Calculated properties

compound  space group  case  functional  remark  result  measured
Ga3AlO6  Cmc21  -  DFT (PBEsol)  doubtful  hole effective mass mh* harmonically averaged over directions 1.376 m_e  -
W2Co3PtNi2  Pmm2, orthorhombic  uniaxial strain ∥ [001]: +1.5%  hybrid DFT (HSE06)  -  V/N 12.0 A^3/atom  -
SrMnAs2  I4/mmm  at 1.5 GPa  PBEsol+DMFT  -  calculated band gap 0.00 eV  -
CrFeAl  I4mm, tetragonal  -  SevenNet-l3i5 (machine-learned potential)  doubtful: it relaxed to a cell whose proportions differ from the given one's by over 8%  single-crystal elastic constant C44 92.29 GPa; Poisson's ratio (Voigt–Reuss–Hill average) 0.335; vL (polycrystal) 6.473 km/s; transverse acoustic velocity vT in polycrystalline form 3.227 km/s; Debye temperature from elastic constants 471.3 K  -
Ge2PN3  P2_1, monoclinic  -  MACE-MPA-0 (machine-learned potential)  -  formation energy 0.37 eV atom⁻¹  -
Ta3TiC2Si2  P3m1, trigonal  -  PET-OMat-S (machine-learned potential)  -  single-crystal elastic constant C44 163.3 GPa; Poisson's ratio (Voigt–Reuss–Hill average) 0.265; vL (polycrystal) 5.891 km/s; transverse acoustic velocity vT in polycrystalline form 3.331 km/s; Debye temperature from elastic constants 462.2 K  -
Mg4CoCu3  P4/mmm, tetragonal  -  DFT (r2SCAN)  -  V/N 15.0 A^3/atom  -
hexagonal close-packed Mg  -  biaxially strained by +2% in the (0001) plane  DFT (LDA)  doubtful: the k-mesh, or the interpolation on it, may be too coarse  V/N 22.3 A^3/atom  unstrained Mg (P63/mmc): volume = 23.79 Å³/atom (diffraction)
β-GaS  P6_3/mmc, hexagonal  uniaxial strain ∥ [11-20]: -0.75%  CHGNet 0.3.0+D3(BJ) (machine-learned potential)  -  energy relative to the unstrained structure 0.256 meV per atom; uniaxial stress σ (positive in tension) -0.469 GPa  -
CuAgSbO3  Pc, monoclinic  at a pressure of 5 GPa  r2SCAN+D3(BJ)  -  V/N 12.4 A^3/atom  -
C5H5Br2N  Pca2_1, orthorhombic  -  r2SCAN+D3(BJ)  -  V/N 13.1 A^3/atom  volume = 13.58 Å³/atom (297 K, diffraction)
VRuCoGa  F-43m, cubic  -  PBEsol+DMFT  -  largest long-lived d-shell local moment in the paramagnetic state 0.616 Bohr magnetons; largest unscreened (instantaneous) d-shell local moment 1.801 Bohr magnetons; quasiparticle mass enhancement 1.775  -